Computed values

SrCaPb2Te4 (Imma), Imma order with 46% unlike pairs | GW (G0W0@PBEsol) | computed band gap 2.40 eV
Ta2Co2GeSi (Pmc21, #26) | HSE06 | DOS within ~0.4 eV of E_F 0.224 states/eV per atom
LuCo (R-3m, #166) | r²SCAN | computed band gap 0.00 eV
Nb7Ge (I4/mmm, #139), +3% [110] uniaxial strain | AM05 | DOS within ~0.2 eV of E_F 1.145 states/eV per atom
NiRuGe2 (P21/m, #11) | PET-OMat-S (machine-learned potential) (remark: without LO-TO splitting) | highest optical phonon frequency at Γ 267 cm⁻¹
GaAlPAs (P3m1, #156) | MS2 (remark: doubtful) | average electron effective mass 0.26 m_0
Ba3Cu6SiGe2 (C2/m, #12), C2/m ordered phase, 56% dissimilar pairs | r²SCAN | atomic volume 21.8 Å^3/atom
Ag2GeTe3 (Cmc21, #36), -3% (100) biaxial strain | CHGNet 0.3.0 (machine-learned potential) (remark: doubtful: it relaxed to a cell whose proportions differ from the given one's by over 8%) | strain-induced change in total energy 2.019 meV/atom | average in-plane stress (tensile positive) -0.272 GPa
CdTiSi2O7 (C2) | GGA-PBEsol | formation energy from the elements -2.56 eV/atom
NbTiMoS6 (P3m1), +2% biaxial strain in the (0001) plane | r2SCAN+rVV10 (remark: doubtful: the average over energy may be far from the value at the Fermi level itself, and can even change the other way) | DOS within ~0.2 eV of E_F 0.526 states/eV per atom
CsClF6 (R-3, #148) | r2SCAN+D3(BJ) (remark: doubtful: it includes the strain energy of another functional's geometry) | formation energy from the elements -1.30 eV/atom
BaSrHgP2 (Cmc21, #36) | PBEsol+D3(BJ) (remark: doubtful: it includes the strain energy of another functional's geometry) | formation energy from the elements -0.91 eV/atom
CdHfF6 (R-3) | HSE06 | computed band gap 8.06 eV
Ca2Cu3PdGe2P2 (C2) | GGA-PBEsol | atomic volume 16.3 Å^3/atom
YCrFeCoC (Pmmm, #47), -3% (001) biaxial strain | GGA-PBEsol | atomic volume 11.5 Å^3/atom
tantalum(IV) sulfide (Pa-3, #205) | OFR2 (remark: doubtful: it includes the strain energy of another functional's geometry) | energy relative to the P-6m2 phase 434.4 meV/atom
Sn3S2Se4 (P-3m1, #164), P-3m1 ordered phase, 17% dissimilar pairs | SCAN (remark: doubtful: it includes the strain energy of another functional's geometry) | E_rel (reference: P-3m1 ordering, 33% unlike pairs) -0.036 meV/atom
RhAl3 (P63/mmc, #194) | r²SCAN (remark: doubtful: two programs disagree under PBEsol) | refractive index n (λ = 193 nm) 1.938
InAlPAs (Cm, #8) | WC | computed band gap 1.00 eV
C13H12Cl2N2OZn (P-1, #2) | r2SCAN+D3(BJ) (remark: doubtful: the cell isn't fully relaxed) | atomic volume 11.1 Å^3/atom [experiment: volume = 11.85 Å³/atom (293 K, diffraction)]
FrRb2TaTe4 (I-42m, #121) | HSE06 | a 8.918 Å | lattice parameter c 9.455 Å | theoretical density 4.793 g/cc | mean distance to the closest neighbouring atom 3.027 Å
Ga2CS (P-4m2, #115), same cell size and shape as Al2CS | r²SCAN | average electron effective mass 0.27 m_0
InAl2N3 (Amm2) | r²SCAN | average electron effective mass 0.23 m_0
In2Ga2BAs5 (R3m, #160) | TM | computed band gap 0.00 eV